Task: estimate the r²SCAN result for technetium aluminum silicide (TcAlSi) (space group No. 107).
Answer: ΔE_f -0.67 eV atom⁻¹

Q: What does the Bethe-Salpeter equation (on r2SCAN's bands) give for wolframite indium orthotantalate (gap: HSE06)?
A: The S_1 exciton binding energy (BSE) is 0.732 eV, the energy separation from S_1 to the first bright excitonic state is 99 meV, the energy spacing from the lowest singlet exciton (S_1) to the first nondark one is 99 meV, the total oscillator strength of the lowest bright exciton is 0.20 per nm³, the oscillator strength of the first bright exciton along its strongest polarization direction is 0.6 per nm³ and the exciton singlet–triplet splitting is 125.5 meV.

Q: What does r²SCAN give for B2 MgPd?
A: The volume per atom is 15.7 A^3/atom.
In experiments on it, the volume is 15.19 Å³/atom (diffraction).

Q: What does r²SCAN give for MnTi15S32 (space group Cm)?
A: The shear modulus is 33 GPa and the Young's modulus is 81 GPa.

Task: estimate the r2SCAN+rVV10 result for the (11-21) surface plane of zinc(II) sulfide (space group No. 186).
Answer: surface energy σ 0.74 J/m²

Q: What does the study of a defect (r2SCAN, against HSE06's band edges) give for Cu on Ge's site in Ge3N4 (space group P31c)?
A: The energy of formation of the defect with the Fermi energy at the gap centre, in the growth limit that favours it is 4.31 eV.

Q: What does r2SCAN+rVV10 give for L12 Pd3Sn (space group Pm-3m)?
A: The shear modulus is 66 GPa and the Young's modulus is 175 GPa.

Q: What does a fit to the RPA's screening (on r2SCAN's bands) give for strontium gallium oxide (Sr3Ga2O6) (space group No. 139)?
A: The inverse screening length μ is 1.43 Å⁻¹.